compound, method, calculated energy gap [eV], lab value
cubic perovskite SrSnO₃, G0W0 with spin-orbit coupling, 3.81, "SrSnO3 (Pnma): band gap = 3.9 eV (powder, 295 K, UV-Vis-NIR reflectance)"